1. orthorhombic Al2SnO5 (Cmcm, orthorhombic): rigid-ion Morse (force field) bulk modulus 190 GPa
2. monoclinic Sb2S3 (C2/m, monoclinic), freestanding sheet, 1 layer: HSE06@PBE computed band gap 1.93 eV; vs observed: bulk Sb2S3 (antimonite, Pnma): band gap = 1.7 eV
3. Mg2HfZrTi2O10 (Cm): LDA+U (remark: doubtful: it includes the strain energy of another functional's geometry) E_mix (ref. MgZrTiO5 and MgHfTiO5, both Amm2) 0.063 meV per atom
4. orthorhombic TiV2W3N6 (Imm2, orthorhombic): DFT (r2SCAN) density of states within about 0.4 eV of the Fermi energy 0.357 states/eV per atom, E_mix (ref. VWN2 and TiWN2, both Imm2) -1.320 meV per atom
5. (110) orthorhombic AgInS2 surface, 10.6 Å film: HSE06@PBE computed band gap 1.82 eV; vs observed: bulk AgInS2 (Pna21): band gap = 1.98 eV (300 K, polarized electroreflectance)
6. orthorhombic Fe2CoAu (Pmmm, orthorhombic): DFT-PBEsol lattice parameter a 2.688 angstrom, unit-cell parameter b 3.474 angstrom, unit cell dimension c 5.394 angstrom, density 12.12 g/cm^3, mean nearest-neighbour (NN) spacing 2.447 angstrom, smallest interatomic separation 2.311 angstrom
7. tetragonal CdAlGaTe4 (I-4, tetragonal): DFT (LDA) hole effective mass mh* harmonically averaged over directions 0.244 m₀, G_VRH 19.32 GPa, Young's modulus (Voigt–Reuss–Hill average) 48.92 GPa, elastic constant C11 49.97 GPa, elastic constant C12 22.19 GPa, elastic constant C13 29.23 GPa
8. (110) cubic MnPd2Li surface (Fm-3m, cubic), 6.4 Å film: DFT (r2SCAN) workfunction 4.22 eV
9. HfTiS4 (Pc), neutral Hf-on-Ti antisite, 24-atom cell: DFT-PBE mean outward relaxation of the nearest neighbours around the defect 0.061 angstrom, max. displacement of host atoms 0.097 angstrom
10. (110) C-type Lu2Si2O7 surface, 5.3 Å film: DFT-PBEsol EA 2.86 eV
11. monoclinic Cd12Se9Te2S (Cm, monoclinic): DFT-PBEsol volume per atom 29.3 A^3/atom
12. (110) orthorhombic CuSi2N3 surface (Cmc21, orthorhombic), 9.5 Å film: DFT-PBEsol computed band gap 2.19 eV
13. Nb2TaMoS4Se4, freestanding sheet: DFT-PBEsol workfunction 5.77 eV
14. SiGe (Pmma), (100) surface, 9.9 Å film, hydrogen-capped: DFT (LDA) computed minimum direct energy gap 1.015 eV
15. cubic Hf2ZrN4 (Fd-3m, cubic): PET-MAD-S 1.6 (machine-learned potential) E_mix (ref. Hf3N4 and Zr3N4, both Fd-3m) -12.61 meV per atom, Hill-averaged Poisson ratio 0.306, polycrystalline P-wave velocity 6.285 km/s, polycrystalline transverse sound velocity 3.324 km/s, θD from elastic constants 467.9 K
16. WMoSeS2Te, freestanding sheet: DFT-PBEsol computed band gap 1.45 eV
17. (001) monoclinic Nb3Mo4 surface (C2/m, monoclinic), 21.3 Å film: DFT-PBE density of states within about 0.2 eV of the Fermi energy 0.735 states/eV per atom
18. PtPdSi2 (Pmn21), (100) surface, 7.1 Å film: DFT-PBEsol workfunction 4.88 eV
19. Hf3SnSi2Ge2O16 (Pmm2): MACE-MPA-0 (machine-learned potential) bulk modulus 213 GPa
20. CoV2O6 (C2/m): DFT-PBEsol (remark: doubtful: this method may have relaxed the cell to another structure than the given one) lattice parameter a 9.789 angstrom, unit-cell parameter b 3.262 angstrom, unit cell dimension c 6.982 angstrom; vs observed: a = 9.229, b = 3.503, c = 6.597 Å (4 K, neutron powder diffraction, on the paper's own axes)
21. (11-20) trigonal Al3PAs2 surface (P3m1, trigonal), 10.0 Å film: DFT-PBE EA 4.55 eV
22. In4Ga2As5Sb (P3m1): DFT-PBE bulk modulus 49 GPa
23. orthorhombic HfTiN2 (Pmmn, orthorhombic), zirconium on the titanium site, 1 in 8: DFT (r2SCAN) lattice parameter a 3.066 angstrom, unit-cell parameter b 5.313 angstrom, unit cell dimension c 5.285 angstrom, average bond length at the dopant site (6 nearest neighbors) 2.230 angstrom, volumetric strain based on volume per atom 1.626 %
24. Mg3Zn2O5 (R-3m), neutral O vacancy (next to 6 Mg), 40-atom cell, from the pure elements: DFT-PBEsol formation energy E_f 6.72 eV